Lattice constant a, by material and method

NaGdO2 (I41/amd)
- calculated, DFT (PBE): 4.677 Å
- expt.: 4.66 Å (α-LiFeO2 type)
- expt.: 4.661 Å (diffraction)

Mn3Ni2Si (Fd-3m)
- calculated, DFT (PBE): 10.67 Å
- calculated, DFT (PBEsol): 10.51 Å
- expt.: 10.757 Å (eta (unfilled Ti2Ni type))
- expt.: 10.756 Å (polycrystal, powder X-ray diffraction)

Hf5Si3 (P63/mcm)
- calculated, DFT (r2SCAN): 7.861 Å
- calculated, DFT (PBEsol): 7.823 Å
- calculated, DFT (PBE): 7.886 Å
- expt.: 7.89 Å (Mn5Si3 type)
- expt.: 7.888 Å (D8_8, possibly stabilised by C, N, O or B impurities)

BaCd2P2 (P-3m1)
- calculated, DFT (PBEsol): 4.374 Å
- calculated, DFT (r2SCAN): 4.426 Å
- calculated, DFT (PBE): 4.451 Å
- expt.: 4.402 Å (powder, Guinier X-ray diffraction)

CrNbF6 (I4/mmm)
- calculated, DFT (r2SCAN): 5.653 Å
- expt.: 5.54 Å (293 K, diffraction)
- expt.: 5.54 Å (powder diffraction)

La3Al (Pm-3m)
- calculated, DFT (PBEsol): 4.887 Å
- calculated, DFT (r2SCAN): 4.988 Å
- calculated, DFT (PBE): 4.984 Å
- expt.: 5.053 Å (single crystal, 100 K, single-crystal X-ray diffraction)
- expt.: 5.059 Å (single crystal, 300 K, single-crystal X-ray diffraction)
- expt.: 5.049 Å (single crystal, 40 K, single-crystal X-ray diffraction)

SrCuP (P63/mmc)
- calculated, DFT (PBEsol): 4.059 Å
- calculated, DFT (LDA): 4.025 Å
- calculated, DFT (PBE): 4.133 Å
- expt.: 4.146 Å (X-ray diffraction)

EuIrGe3 (I4mm)
- calculated, DFT (LDA): 4.347 Å
- calculated, DFT (r2SCAN): 4.426 Å
- calculated, hybrid DFT (HSE06): 4.445 Å
- expt.: 4.43 Å (tetragonal BaNiSn3-type, powder XRD)

K4MnBr6 (R-3c)
- calculated, hybrid DFT (HSE06): 12.78 Å
- calculated, DFT (r2SCAN): 12.65 Å
- expt.: 12.68 Å (K4CdCl6 type, X-ray powder diffraction)

YTiGe (P4/nmm)
- calculated, DFT (PBEsol): 4.011 Å
- calculated, DFT (r2SCAN): 4.058 Å
- expt.: 4.049 Å (diffraction)
- expt.: 4.034 Å (powder X-ray diffraction)

V5Sb4 (I4/m)
- calculated, DFT (r2SCAN): 9.826 Å
- expt.: 9.81 Å (Ti5Te4 type)

CaPd2Ge2 (I4/mmm)
- calculated, DFT (PBE): 4.351 Å
- calculated, DFT (PBEsol): 4.254 Å
- calculated, DFT (r2SCAN): 4.289 Å
- expt.: 4.322 Å (ThCr2Si2-type tetragonal, 300 K, powder XRD)